Task: estimate the MACE-MPA-0 (machine-learned potential) result for Ba2RuSnO6 [P4/mmm].
Answer: shear modulus (VRH average) 74.02 GPa, Hill-averaged Young's modulus 189.1 GPa, VRH Poisson's ratio 0.278, polycrystalline longitudinal sound velocity 5.883 km/s, shear sound speed (polycrystalline) 3.264 km/s and Debye temperature from elastic constants 447.9 K

Q: What does DFT (PBEsol) give for MnVC2 [P-6m2] (-3% uniaxial strain along [0001])?
A: The theoretical band gap E$_{g}$ is 0.00 eV.

Q: What does DFT (PBEsol) give for tetragonal NbSF$_{2}$ [P4/mmm] ((001) biaxial strain, ε$_{∥}$ = -4.5%, ε$_{⊥}$ = 0)?
A: The electronic density of states near the Fermi level (within about 0.2 eV) is 0.375 states/eV per atom, the mean magnitude of the group velocity on the Fermi surface is 5.881 10⁵ m/s, the strain energy is 81.66 meV per atom and the mean in-plane stress (negative in compression) is -16.81 GPa.

Measurements on ScCrO3 (Pnma) find an ordered moment of 2.7 μB (for Cr, at 1.5 K, by neutron diffraction, on a powder).
Q: What does WC give for tetragonal ScCrO$_{3}$ [P4mm] (under an applied pressure of 3 GPa)?
A: The highest spin magnetic moment among all atomic sites is 2.136 μB.